Sc3YLu2O9 in #156 by HSE06 → calculated band gap 5.13 eV
cubic BaSnO3 in Pm-3m, -1% uniaxial strain along [001] by HSE06@PBE → calculated band gap 2.57 eV [measured: unstrained BaSnO3 (cubic perovskite, Pm-3m): band gap = 3.17 eV (single crystal, 5 K, optical absorption)]
ordered InP0.5As0.5 in #115, +2% uniaxial strain along [001], other dimensions held by LDA → calculated band gap 0.00 eV
CuPt-ordered In0.5Ga0.5As, +3.6% biaxial strain in the (0001) plane by PBE0 (remark: doubtful: the run may have ended in a false, metastable or unconverged electronic or spin state) → calculated band gap 0.93 eV [measured: In0.5Ga0.5As (alloy): band gap = 0.8 eV (polycrystal, 100 K, direct, n = 5e16 to 2.5e18 cm-3, photoconductivity)]
ordered BiBr1.5I1.5, 2D slab by PBE → calculated band gap 2.69 eV
antifluorite dipotassium telluride by HSE06 → calculated band gap 3.16 eV
MoTiSi2 in #26, +1.5% biaxial strain in the (100) plane by optB88-vdW → calculated band gap 0.00 eV
ordered In0.5Ga0.5AlO3 in #146, +1.2% biaxial strain in the (0001) plane by WC → calculated band gap 2.72 eV